Formula, Symmetry, System, measured, Method, Remark, Result
monoclinic Mo2 Nb1 V6(100) surface, "C2/m, monoclinic", 9.1 Å slab, -, PBEsol, -, electronic DOS in a window of about ±0.2 eV centered on the Fermi energy 1.187 states/eV per atom
orthorhombic ordered Hg0.6Zn0.4Te, "Imm2, orthorhombic", -, -, PET-OMAD-S (machine-learned potential), -, bulk modulus B 43 GPa
cubic Ir1 Pt1 Si1(110) surface, "F-43m, cubic", 6.0 Å slab, -, r2SCAN, -, average nearest-neighbour interatomic distance 2.406 angstrom; distance between the top and bottom atomic planes of the slab 3.988 angstrom; closest atom–atom distance 2.378 angstrom
orthorhombic Cu1 Mo1 O4(110) surface, "Cmcm, orthorhombic", 9.6 Å slab, -, HSE06, -, largest atomic spin magnetic moment 0.995 μB
Ga5P4Sb, I-4, -, -, PBEsol, -, elastic modulus C13 53.99 GPa; elastic modulus C33 121.6 GPa; elastic modulus C44 60.28 GPa; Voigt-Reuss-Hill Poisson ratio ν_VRH 0.242; empirical-model Hv 7.196 GPa; longitudinal sound velocity vl (polycrystalline) 5.525 km/s
monoclinic As4 W1, "C2/c, monoclinic", -, -, HSE06, -, electronic DOS in a window of about ±0.4 eV centered on the Fermi energy 0.148 states/eV per atom
tetragonal Ti1 Zn1 Zr4(110) surface, "P4/mmm, tetragonal", 4.4 Å slab, -, PBEsol, -, electronic DOS in a window of about ±0.2 eV centered on the Fermi energy 1.290 states/eV per atom
Zn3Mo2O9, P21/m, "Bi substituting for Zn (site 2 of 3), 1 in 6", -, SOGGA11, -, net spin magnetization integrated over the cell 1 μB
MgZnSi2O6, C2/c, -, -, PBEsol, -, bulk modulus B 93 GPa
monoclinic Ag6 Au1 Zn2(001) surface, "C2/m, monoclinic", 9.5 Å slab, -, HISS, -, computed band-gap energy 0.0 eV
Ca6Sn2NS, Fm-3m, "Al substituting for Sn, 1 in 8", -, LDA, doubtful, substitution energy E_sub 2.0 eV
Pt4In, I4/m, "(100) surface, 6.3 Å film", -, PBEsol, -, surface energy γ 1.8 J/m^2
orthorhombic Ru1 V2, "Cmcm, orthorhombic", -, -, r2SCAN, -, electronic DOS in a window of about ±0.2 eV centered on the Fermi energy 0.631 states/eV per atom
Y3Ir2NiAl3, P31m, -, -, r2SCAN, -, electronic DOS in a window of about ±0.4 eV centered on the Fermi energy 0.575 states/eV per atom
orthorhombic Bi1 Ca4 N1 Se1, "Cmcm, orthorhombic", "Sn_Bi, 1 in every 4 substituted", -, r2SCAN, "doubtful: the moment doesn't fit the electron count, so bands are partly filled on this k-mesh", net spin magnetization integrated over the cell 0.833 μB; largest atomic spin magnetic moment 0.296 μB
trigonal Al1 Co2 Si2, "P-3m1, trigonal", "Zn_Al, 1 in every 9 substituted", -, r2SCAN, -, substitution energy E_sub 1.0 eV
trigonal Al2 Cu3 Pd4(10-11) surface, "P-3m1, trigonal", 9.9 Å slab, -, r2SCAN+SOC, -, electron work function 4.4 eV
Mg1 Ni5, -, "(010) slab, thickness of about 11 Å, with substitution of the outermost Ni by Au", -, mBEEF, -, electronic DOS in a window of about ±0.2 eV centered on the Fermi energy 0.648 states/eV per atom; spin polarization near the Fermi level -50.35 %; largest atomic spin magnetic moment 0.637 μB
NiGeO3, R-3, "(0001) surface, 13.6 Å film", -, PBEsol, -, conduction band minimum below the vacuum level 4.6 eV
tetragonal Al1 Ni5 Se2, "I4/mmm, tetragonal", "two-dimensional structure, thickness of 3 layers", -, HISS, -, computed band-gap energy 0.0 eV
hexagonal C1 Mg1 Ti2(11-20) surface, "P63/mmc, hexagonal", 7.7 Å slab, -, vdW-DF3-opt2, doubtful: it includes the strain energy of another functional's geometry, surface energy γ 2.2 J/m^2
monoclinic Al5 As5 In2 Sb2, "Cm, monoclinic", "Sn_In (site 2 of 2), 1 in every 6 substituted", -, OFR2, doubtful: it includes the strain energy of another functional's geometry, substitution energy E_sub 1.2 eV
Au2Cu, Pnma, "(001) surface, 8.3 Å film", -, PBEsol, -, surface energy γ 1.3 J/m^2
Ag1 B1 S2, -, "(100) slab, thickness: approx. 13 Å, indexing: ordered cell, substitution: Se for outermost S", -, HSE06, -, conduction band minimum below the vacuum level 4.0 eV
Ca2MnBr6, -, "Te substituting for Br (next to 2 Ca and 1 Mn) in a sheet, 1 in 18", -, r2SCAN, doubtful, valence band maximum below the vacuum level 6.3 eV
tetragonal Au1 Zr3(110) surface, "P4/mmm, tetragonal", 4.5 Å slab, "bulk Au1 Zr3 (Pm-3n): band gap 0 eV (a metal, no gap)", HISS+SOC, -, computed band-gap energy 0.0 eV
AgCd2GaS4, I-42m, -, "AgCd2GaS4 (orthorhombic, Pmn21): optical gap 2.15 eV (300 K)", PBEsol, -, computed widest band gap in the vicinity of the Fermi level 0.891 eV; computed energy gap between occupied and unoccupied states 0.891 eV
rhombohedral Cl6 Lu1 Na3(11-20) surface, "R-3, rhombohedral", 14.0 Å slab, -, r2SCAN, -, computed smallest valence-to-conduction band gap at the same k-point 5.316 eV
TiAl3-type Pd3In, I4/mmm, "Ti substituting for In, 1 in 8", -, r2SCAN+SOC, -, electronic DOS in a window of about ±0.4 eV centered on the Fermi energy 0.468 states/eV per atom
orthorhombic Ru1 V4 W1(100) surface, "Cmmm, orthorhombic", 10.5 Å slab, -, r2SCAN, -, average nearest-neighbour interatomic distance 2.548 angstrom; distance between the top and bottom atomic planes of the slab 8.507 angstrom; closest atom–atom distance 2.512 angstrom
orthorhombic Ca2 Pt4 Sc1 Si3, "C222, orthorhombic", "V_Si× (8-fold site), 30-atom cell, chemical potentials of the pure elements", -, HSE06, doubtful: it includes the strain energy of another functional's geometry, formation energy E_f 2.1 eV
orthorhombic Au2 Sb1 Sn2, "Cmc21, orthorhombic", "Si_Sn (next to 3 Au and 1 Sb), 1 in every 12 substituted", -, HSE06, -, electronic DOS in a window of about ±0.4 eV centered on the Fermi energy 0.336 states/eV per atom